{"compound": "YbSb2O4I", "space_group": "P4/mmm, no. 123", "method": "DFT-r2SCAN", "volume [Å³ per atom]": 17}
{"compound": "VS2", "space_group": "P63mc, no. 186", "method": "DFT (LDA)", "volume [Å³ per atom]": 16}
{"compound": "BaGe2", "space_group": "P-3m1", "method": "SG4", "volume [Å³ per atom]": 27, "experiment": "BaGe2 (I41/amd): volume = 27.93 Å³/atom (diffraction)"}
{"compound": "HfSe2", "space_group": "P42/nmc", "method": "rev-vdW-DF2", "volume [Å³ per atom]": 24}
{"compound": "ZnTe", "space_group": "P42/mnm, no. 136", "method": "Stillinger-Weber (force field)", "volume [Å³ per atom]": 31, "experiment": "ZnTe (F-43m): volume = 28.22 Å³/atom (diffraction)"}
{"compound": "Hf3Si4C7", "space_group": "R3m", "method": "DFT-PBEsol", "volume [Å³ per atom]": 13}
{"compound": "PbSn2S3", "space_group": "P-3m1, no. 164", "method": "MACE-MPA-0 (machine-learned potential)", "volume [Å³ per atom]": 26}
{"compound": "Ta3NbN4", "space_group": "Imm2, no. 44", "method": "DFT-PBEsol", "volume [Å³ per atom]": 11}
{"compound": "Mo4CrMn3", "space_group": "P4/mmm", "system": "+2% biaxial strain in the (001) plane", "method": "MACE-MPA-0 (machine-learned potential)", "volume [Å³ per atom]": 14}
{"compound": "ZrC12", "space_group": "Fm-3m, no. 225", "method": "r2SCAN+rVV10+SOC", "volume [Å³ per atom]": 7}
{"compound": "Ca6Y2O", "space_group": "Fm-3m", "method": "PET-OMat-S (machine-learned potential)", "volume [Å³ per atom]": 33}
{"compound": "C30H12O4", "space_group": "P-1, no. 2", "system": "at p = 2 GPa", "method": "HSE06+D3", "volume [Å³ per atom]": 9, "experiment": "C30H12O4 (P-1) at ambient pressure: volume = 9.88 Å³/atom (298 K, diffraction)"}
{"compound": "Hg2Cd3S4Te", "space_group": "R3m, no. 160", "system": "+0.75% (10-10) biaxial strain", "method": "Stillinger-Weber (force field)", "volume [Å³ per atom]": 27}
{"compound": "Ti3NbAl8", "space_group": "Cm", "method": "PET-OMat-S (machine-learned potential)", "volume [Å³ per atom]": 16}
{"compound": "Hg5S3Se2", "space_group": "Cm, no. 8", "system": "under uniaxial strain of +1.6% in the [010] direction", "method": "Stillinger-Weber (force field)", "volume [Å³ per atom]": 26}
{"compound": "In3AlAs2Sb2", "space_group": "P-4m2", "system": "+2.4% uniaxial strain along [100]", "method": "BEEF-vdW", "volume [Å³ per atom]": 32}
{"compound": "β-O", "space_group": "R-3m", "system": "+2% biaxial strain in the (0001) plane", "method": "DFT (LDA)", "volume [Å³ per atom]": 15}
{"compound": "PdIrSi2", "space_group": "P4mm, no. 99", "method": "DFT-r2SCAN", "volume [Å³ per atom]": 14}
{"compound": "Hf2Nb3MoN6", "space_group": "Amm2, no. 38", "system": "-3% (001) biaxial strain", "method": "MACE-MPA-0 (machine-learned potential)", "volume [Å³ per atom]": 11}
{"compound": "EuCu4Sn2", "space_group": "I4/mcm, no. 140", "method": "HISS", "volume [Å³ per atom]": 19}
{"compound": "CaPbSeO6", "space_group": "P312, no. 149", "method": "DFT-HSE06", "volume [Å³ per atom]": 13}
{"compound": "MgCdTe2", "space_group": "Amm2, no. 38", "system": "under uniaxial strain of +1% in the [010] direction", "method": "SOGGA", "volume [Å³ per atom]": 33}
{"compound": "TaHfW4", "space_group": "C2/m, no. 12", "method": "DFT-r2SCAN", "volume [Å³ per atom]": 17}
{"compound": "MgNbOsAl", "space_group": "F-43m, no. 216", "method": "DFT (LDA)", "volume [Å³ per atom]": 15}